Calculated properties

formula  symmetry  system  functional  result  observed
LaAg2  Imma  +3% biaxial strain in the (010) plane, other dimensions held  r2SCAN  density of states within about 0.2 eV of the Fermi level 0.863 states/eV per atom; energy relative to the unstrained cell 21.53 meV/atom; mean in-plane stress, positive in tension 4.311 GPa  -
cristobalite-type BAsO4  I-4  +0.75% (110) biaxial strain  PBEsol  static dielectric constant 5.8  -
Au  Fm-3m  -  PBEsol  elastic constant C44 35.21 GPa; Poisson's ratio (Hill average) 0.435; longitudinal speed of sound in a polycrystal 3.279 km/s; transverse speed of sound in a polycrystal 1.114 km/s; elastic Debye temperature 146.7 K  C44 40 GPa (single crystal), Poisson's ratio 0.42 (hard drawn), longitudinal speed of sound 3.355 km/s (cubic, 0 K), transverse speed of sound 1.2 km/s (polycrystal, 295 K), Debye temperature 170 K (approximate)
trigonal Mo2ReS6  P3m1  -  r2SCAN+rVV10  magnetic moment 0.11 μB/atom  -